Computed values

1. C10H34N4Na2O22P4 (space group P-1, #2): PBEsol calculated lowest direct bandgap 4.345 eV
2. Al2Cu (space group I41/amd): r2SCAN volume per atom 15 A^3/atom [experiment: Al2Cu (I4/mcm): volume = 14.96 Å³/atom (diffraction)]
3. Ge2TeSe6 (space group P-31m, #162): rev-vdW-DF2 calculated energy band gap 0.0 eV
4. Zr3Pt4As4 (space group I-42m), on the lattice of Zr3Pt4Sb4: PET-OMat-S (machine-learned potential) C44 44.42 GPa, Poisson's ratio ν_H in the Hill approximation 0.314, longitudinal sound speed in the polycrystalline material 3.602 km/s, v_t (polycrystal) 1.876 km/s, Debye temperature from elastic wave velocities 218.1 K
5. Cr3FeCo4 (space group P21/m): MEAM (force field) bulk modulus K 191 GPa
6. NaAg3HfTe4 (space group P-43m, #215): r2SCAN volume per atom 33 A^3/atom
7. C4H12CuN2O4 (space group P2_1/c, #14): r2SCAN (remark: doubtful) orientationally averaged effective hole mass (harmonic average) 5.053 m_0
8. C26H28N4O2 (space group P2_1/c, #14), at 0.5 GPa: r2SCAN+D3(BJ) (remark: doubtful: the cell isn't fully relaxed) volume per atom 9 A^3/atom [experiment: C26H28N4O2 (P21/c) at ambient pressure: volume = 9.32 Å³/atom (243 K, diffraction)]
9. MgScPt4Ga2 (space group Amm2, #38): r2SCAN volume per atom 16 A^3/atom
10. Au4Sn2BiSb (space group Cccm, #66): PET-MAD-S 1.6 (machine-learned potential) bulk modulus K 82 GPa
11. BiMnO3 (bismuth manganese trioxide) (space group C2/c, #15), spins ferromagnetic: TASK magnetic moment 0.8 μB/atom [experiment: BiMnO3 (monoclinic perovskite, C2/c): saturation moment per atom = 0.72 μB]
12. KGeO2H (space group Cmcm, #63): PBEsol orientationally averaged effective hole mass (harmonic average) 1.238 m_0
13. SrSnSe2 (space group P4/mmm, #123): MACE-MPA-0 (machine-learned potential) volume per atom 30 A^3/atom
14. C3H5F5NNb (space group Pna2_1, #33): r2SCAN+rVV10 volume per atom 13 A^3/atom
15. ZnInAsSe (space group R3m, #160), +1.5% biaxial strain in the (0001) plane: r2SCAN calculated lowest direct bandgap 0.607 eV
16. Fe3Al2 (space group Fdd2, #43): PET-OMat-S (machine-learned potential) volume per atom 12 A^3/atom
17. BeO (beryllium monoxide) (space group P4_2/mnm, #136), +2% biaxial strain in the (100) plane: HSE06 volume per atom 7 A^3/atom [experiment: unstrained BeO (P42/mnm): volume = 6.97 Å³/atom (diffraction)]
18. Cd2HgSSe2 (space group P-3m1, #164): r2SCAN N(E) within ~0.2 eV of E_F 0.312 states/eV per atom
19. BaScLiTe3 (space group P21/m): r2SCAN (remark: doubtful) orientationally averaged effective hole mass (harmonic average) 0.528 m_0
20. C2H2N2O (space group Pnma), at 2 GPa: evGW0@r2SCAN calculated lowest direct bandgap 7.437 eV
21. Na3TeF (space group Pm-3m), +1.5% biaxial strain in the (001) plane: DSH calculated energy band gap 3.7 eV
22. Ba6Tc2N6O (space group R-3, #148): LDA N(E) within ~0.4 eV of E_F 0.600 states/eV per atom
23. VPt3Zn2 (space group P4/mmm, #123), -0.8% biaxial strain in the (001) plane: r2SCAN volume per atom 14 A^3/atom
24. NiPdSn2 (space group P2_1/m, #11): PBEsol ρ_calc 9.630 g cm⁻³, average nearest-neighbor distance 2.662 Å, a 5.256 Å, lattice parameter b 4.100 Å, c 6.823 Å, angle β between the conventional lattice vectors a and c 109.3 °